Calculated properties

formula & symmetry & system & theory & remark & result & measured \\
\hline
cubic AlBiO$_{3}$ & - & - & DFT (LDA) & - & V/N 10 Å3/atom & - \\
Mg2CoSn & P63/mmc & - & WC & - & electronic density of states near the Fermi level (within about 0.2 eV) 0.583 states/eV per atom & - \\
intermetallic Mo$_{5}$CoPd$_{3}$Pt & No. 25 & - & vdW-DF2 & - & electronic density of states near the Fermi level (within about 0.2 eV) 0.955 states/eV per atom; spin polarization around the Fermi energy 3.40 %; largest on-site spin moment 0.644 Bohr magnetons & - \\
cesium lithium vanadium iodide (Cs$_{2}$LiVI$_{6}$) & No. 164 & - & vdW-DF2 & - & V/N 42 Å3/atom & - \\
HfZrB2 & P4/mmm & - & vdW-DF-C09 & - & E$_{f}$ -0.5 eV per atom & - \\
C3 Mo1 Si1 Ti1 & No. 156 & - & DFT (PBEsol) & - & lowest zone-center optical phonon frequency (negative if imaginary) 66.05 cm^-1 & - \\
S1 Se1 W1 & No. 156 & under biaxial strain of +1.5% in the (0001) plane & HSE06+D3 & - & calculated band-gap energy 0.8 eV & S1 Se1 W1 (R3m): optical gap = 1.77 eV (film, 1 layer, 295 K, micro-photoluminescence peak) \\
scandium oxide (Sc$_{2}$O$_{3}$) & No. 186 & under an applied pressure of 12 GPa & hybrid DFT (HSE06) & - & calculated lowest direct band-gap energy E$_{dir}$ 3.296 eV; median ħω of optical transitions 8.819 eV & Sc2O3 (Ia-3) at ambient pressure: band gap = 6.0 eV (approximate) \\
Ta3Rh5 & Cmmm & -2.4% biaxial strain in the (010) plane & DFT (r2SCAN) & - & V/N 15 Å3/atom & - \\
Ba2ZnBi2 & Cmc21 & on the lattice of Ba2CdBi2 & hybrid DFT (HSE06) & - & nearest-neighbor distance averaged over all atoms 3.182 Å; mean bond length between the Zn site and its 4 nearest neighbours 3.005 Å & - \\
magnesium lead mercury telluride (MgPbHg$_{2}$Te$_{4}$) & No. 121 & - & MGGAC & - & harmonic average of the effective mass of holes over crystal directions 0.611 mₑ & - \\
SC16 GaAs & - & - & PET-OMat-S (machine-learned potential) & - & B$_{0}$ 56 GPa & GaAs (cubic, F-43m): bulk modulus = 75 GPa \\
barium silver tin phosphide (Ba$_{2}$Ag$_{4}$Sn$_{3}$P) & No. 115 & - & PET-OMAD-S (machine-learned potential) & - & arithmetic mean of the Voigt and Reuss shear moduli 11.21 GPa; Hill Young's modulus E$_{H}$ 31.66 GPa; elastic tensor component C$_{11}$ 85.44 GPa; elastic tensor component C$_{12}$ 42.05 GPa; elastic tensor component C$_{13}$ 50.49 GPa; elastic tensor component C$_{33}$ 84.18 GPa & - \\
ordered Ta$_{0.5}$Nb$_{0.5}$Ir$_{3}$ & No. 187 & - & DFT (r2SCAN) & - & E$_{f}$ -0.7 eV per atom & - \\
potassium lithium lead chloride (KLi$_{2}$Pb$_{2}$Cl$_{8}$) & No. 2 & - & DFT (r2SCAN) & - & electronic density of states near the Fermi level (within about 0.4 eV) 0.203 states/eV per atom & - \\
UCo3 & R-3m & - & DFT (r2SCAN) & - & V/N 13 Å3/atom & - \\
lithium bismuth niobium oxide (LiBi$_{2}$NbO$_{6}$) & No. 146 & ordering with R3 symmetry, 40% of pairs unlike & HSE12s & doubtful: a label or description may not fit the structure that was computed & optical absorption threshold at 10 per micron 3.991 eV; R at 589 nm 18.34 %; real part of the complex refractive index at 589 nm 2.498; optical constant k at λ = 589 nm 0.000; real part of the complex refractive index at 193 nm 2.595; optical constant k at λ = 193 nm 1.697 & - \\
S1 Se1 Sn1 & No. 57 & - & r²SCAN+D3(BJ) & - & V/N 31 Å3/atom & - \\
PbSiGe2 & Pmm2 & +1.5% biaxial strain in the (001) plane & DFT (PBEsol) & - & electronic density of states near the Fermi level (within about 0.2 eV) 0.130 states/eV per atom; strain energy 3.235 meV per atom; mean in-plane stress σ$_{∥}$ (positive = tensile) 1.270 GPa & - \\
Cu7Cd & Fm-3m & - & DFT (PBEsol) & - & V/N 12 Å3/atom & - \\
Ge2 Se1 Sn2 Te3 & No. 6 & - & GLLB-SC & - & harmonic average of the effective mass of holes over crystal directions 0.352 mₑ & - \\
hafnium tantalum tungsten oxide (HfTa$_{2}$WO$_{10}$) & No. 75 & under an applied pressure of 10 GPa & hybrid DFT (HSE06) & - & calculated lowest direct band-gap energy E$_{dir}$ 3.405 eV; median ħω of optical transitions 9.677 eV & - \\
CuCrS2 & P63/mmc & - & DFT (PBEsol) & - & crystal density 4.227 g/cc; nearest-neighbor distance averaged over all atoms 2.183 Å; unit cell dimension a 3.472 Å; unit-cell parameter c 13.52 Å; mean bond length between the Cr site and its 6 nearest neighbours 2.366 Å & - \\
calcium iron nickel silicide (CaFeNiSi$_{2}$) & No. 5 & - & SevenNet-0 (machine-learned potential) & - & B$_{0}$ 104 GPa & - \\
Ag2 Ba1 Se2 Si1 Te2 & No. 42 & uniaxial [001] strain of +1% & hybrid DFT (HSE06) & - & V/N 30 Å3/atom & - \\
intermetallic Mn$_{5}$Os & No. 38 & - & DFT (PBEsol) & doubtful: the reference from which the result counts may be unsound & E$_{f}$ 0.0 eV per atom & - \\
Cs2AgAuCl5F & Fmm2 & - & PET-MAD-S 1.6+D3(BJ) (machine-learned potential) & - & E$_{f}$ -1.5 eV per atom & - \\
D1a WNi$_{4}$ & - & under biaxial strain of -3% in the (110) plane & PET-OMAD-S (machine-learned potential) & - & strain energy 24.54 meV per atom; mean in-plane stress σ$_{∥}$ (positive = tensile) -12.10 GPa & - \\
intermetallic MnPtNi$_{2}$ & No. 123 & - & PBEsol+SOC & - & net magnetization 1.1 μB per atom & - \\
Cd3 Mg1 S2 Se2 & No. 160 & under biaxial strain of +1% in the (0001) plane & hybrid DFT (HSE06) & - & perpendicular strain ε$_{⊥}$ along the (0001) normal -0.799 % & - \\
HgIn4Sb4Te & R3m & - & DFT (r2SCAN) & - & E$_{f}$ -0.2 eV per atom & - \\
ordered ZrS$_{0.2}$Se$_{1.8}$ & No. 156 & under an applied pressure of 4.5 GPa & r²SCAN+D3(BJ) & - & V/N 23 Å3/atom & - \\